Calculated properties

Formula; Symmetry; Case; measured; Method; Computed bandgap energy [eV]
CaCuBO₃; P2₁/m, #11; -; -; hybrid DFT (HSE06); 2.9
Hg₂O; P3₁21, #152; -; -; hybrid DFT (HSE06); 0.7
Sr₂NI; P3̄m1, #164; -; -; r2SCAN+rVV10; 2.0
CsPb₃LaTe₅; R3m, #160; -; -; hybrid DFT (HSE06); 1.6
Li₂CuP; P6₃/mmc, #194; -; -; r2SCAN+rVV10; 0.0
CsNa₂NbS₄; I4̄2m, #121; -; -; GW (G0W0 from r2SCAN); 4.0
VO₂(OH); C2, #5; -; -; hybrid DFT (HSE06); 3.1
ordered NaAsSe₀.₅S₁.₅; P1, #1; start: r²SCAN; -; GW (G0W0 from r2SCAN); 2.7
ordered Sr₀.₇₅Ca₀.₂₅HBr; P4mm, #99; -; -; HSE06+D3; 4.7
ordered In₀.₅Ga₁.₅Se₃; P1, #1; -; -; DFT (r2SCAN); 1.4
HgBeGeSe₄; I4̄, #82; -; -; hybrid DFT (HSE06); 1.8
NaVO₃; R3̄, #148; -; NaVO3 (C2/c): band gap 3.1 eV (powder, 295 K, diffuse reflectance); hybrid DFT (HSE06); 4.1
TaNiGe; Pnma, #62; -; -; DFT (r2SCAN); 0.0
CdCrO₄; I4₁/amd, #141; -; -; hybrid DFT (HSE06); 3.5
TcRuAl₂; P4/nmm, #129; -; -; DFT (PBEsol); 0.0
VO(AsO4); P4/n; -; -; hybrid DFT (HSE06); 3.8
TlCuI₂; I4/mcm, #140; -; -; hybrid DFT (HSE06); 1.5
Sr₄Bi₂O; I4mm, #107; -; -; hybrid DFT (HSE06); 1.4
cubic BaCl₂; Fm3̄m, #225; -; -; hybrid DFT (HSE06); 6.8
Ca₁₃Mg₈Te₇O₄₂; Cm, #8; -; -; hybrid DFT (HSE06); 4.9
RbTaO3; R3m; -; -; DD-r2SCANH with spin-orbit coupling; 4.5
Ga2SnSiS6; P1; -; -; DFT (PBEsol); 2.3
InGa₂AsP₂; Cm, #8; -; -; hybrid DFT (HSE06); 1.8
BeCN2; Pc; -; -; hybrid DFT (HSE06); 3.0
LuZn₂In₂; I4/mmm, #139; -; -; DFT (PBE); 0.0
Zn₄In₃N₅F₂; I4̄m2, #119; -; -; r2SCAN+rVV10; 0.6
Cu₄TiS₄; I4̄2m, #121; -; -; r2SCANh; 2.2
Cs₂PdC₂; P3̄m1, #164; -; -; hybrid DFT (HSE06); 2.6
Na₂TiMoO₆; R3̄, #148; -; -; hybrid DFT (HSE06); 4.7
Sn₆SiO₈; F4̄3m, #216; -; -; G0W0 with spin-orbit coupling; 2.9
Rb₂Mo₃O₁₀; Pnma, #62; -; -; DFT (r2SCAN); 3.2
Ba₂Cu₂HgO₄; C2/m, #12; -; -; hybrid DFT (HSE06); 2.9